DFT results

Formula  Space group  Case  measured  Theory  Formation energy [eV/atom]
Si<sub>3</sub>C<sub>2</sub>S<sub>2</sub>  P-4m2  -  -  r2SCAN+rVV10  -0.42
TiVTe4  P2/m  -  -  r2SCAN+D4  -0.65
LaCoO<sub>3</sub>  P6<sub>3</sub>/mmc  no spin  LaCoO3 (R-3c): formation enthalpy = -1232 kJ/mol (powder, 298.15 K, acid solution calorimetry)  r2SCAN meta-GGA  -2.52
Cu<sub>3</sub>Se<sub>2</sub>  P-42<sub>1</sub>m  -  formation enthalpy = -96.8 kJ/mol (298 K)  r2SCAN meta-GGA  -0.20
CaAl3  Cmcm  -  -  r2SCAN meta-GGA  -0.24
SrCa<sub>3</sub>N<sub>2</sub>F<sub>2</sub>  P2/c  -  -  HSE06 hybrid DFT  -2.01
MgInAsTe  P3m1  -  -  r2SCAN+rVV10  -0.64
KCr<sub>20</sub>S<sub>32</sub>  C2/m  -  -  r2SCAN meta-GGA  -0.99
Rh<sub>3</sub>Ga<sub>4</sub>  P4/mmm  -  -  BEEF-vdW  -0.55
Ta<sub>49</sub>As<sub>6</sub>Se<sub>17</sub>  P1  -  -  r2SCAN+rVV10  -0.47
BaNi<sub>5</sub>Ga<sub>3</sub>  P6<sub>3</sub>/mmc  -  -  r2SCAN meta-GGA  -0.31
NaGaTe2  P1, #1  without spin polarization  -  r2SCAN meta-GGA  -0.66
CaNdRu<sub>2</sub>Al<sub>2</sub>B  I4mm  -  -  r2SCAN meta-GGA  -0.54
Cu<sub>3</sub>Ge<sub>5</sub>P<sub>6</sub>  I-43m  -  -  r2SCAN+rVV10  -0.04
Sr<sub>2</sub>Y<sub>2</sub>HfCO<sub>2</sub>N<sub>2</sub>  I4/mmm  -  -  r2SCAN meta-GGA  -2.08
Ca<sub>39</sub>RuO<sub>40</sub>  P4/m  -  -  r2SCAN meta-GGA  -3.14
Bi2Mo3O12  P21/c  -  -  r2SCAN meta-GGA  -1.91
TaNi<sub>2</sub>Ru  Cmcm  -  -  r2SCAN meta-GGA  -0.32
BaBeH<sub>2</sub>F<sub>2</sub>  Pnma  -  -  r2SCAN meta-GGA  -2.20
SnGe<sub>6</sub>As  P-3m1  -  -  r2SCAN+rVV10  0.00
GaAlSe<sub>3</sub>  P31c  -  -  r2SCAN+rVV10  -0.82
BiAsO<sub>4</sub>  P2<sub>1</sub>/m  -  BiAsO4 (phase not stated): formation enthalpy = -795.21 kJ/mol (298.15 K)  r2SCAN+D4  -1.47
PbZn<sub>6</sub>Pd<sub>7</sub>F<sub>42</sub>  R-3  -  -  DFT (PBEsol)  -1.67
Hf<sub>3</sub>B<sub>2</sub>Te  P6<sub>3</sub>/mmc  -  -  r2SCAN meta-GGA  -0.76
Pt<sub>2</sub>Ag<sub>2</sub>Hg<sub>3</sub>  I4/mmm  -  -  r2SCAN meta-GGA  0.05
Pd<sub>2</sub>Cu<sub>2</sub>Zn  R3m  -  -  HSE06+D3  -0.38
ScAsO3  P6322  -  -  r2SCAN+rVV10  -2.56
B<sub>4</sub>As<sub>3</sub>P  P-43m  -  -  HSE06 hybrid DFT  -0.19
ZrPt<sub>6</sub>Sn  Fm-3m  -  -  r2SCAN meta-GGA  -0.72
Sc<sub>4</sub>Ta<sub>2</sub>B<sub>6</sub>N<sub>3</sub>  P-3m1  -  -  r2SCAN meta-GGA  -1.34
ThPt3Al2  P6/mmm  -  -  r2SCAN meta-GGA  -1.10
Sc5Se6S2  P4332  -  -  r2SCAN+rVV10  -1.88